DFT results

At the HSEsol level, KCN in Pmmn (remark: in the model cell's axes, which needn't be the real crystal's) shows a second-order elastic constant C11 of 28.2 GPa, a second-order elastic constant C12 of 4.2 GPa, a second-order elastic constant C13 of 19.8 GPa, a second-order elastic constant C33 of 40.5 GPa, a second-order elastic constant C44 of 2.5 GPa and a second-order elastic constant C66 of 4.7 GPa. According to HSEsol, rutile NiF2 in P42/mnm has an atomic volume of 10.8 Å³/atom. Experiment gives it a volume of 11.11 Å³/atom (diffraction).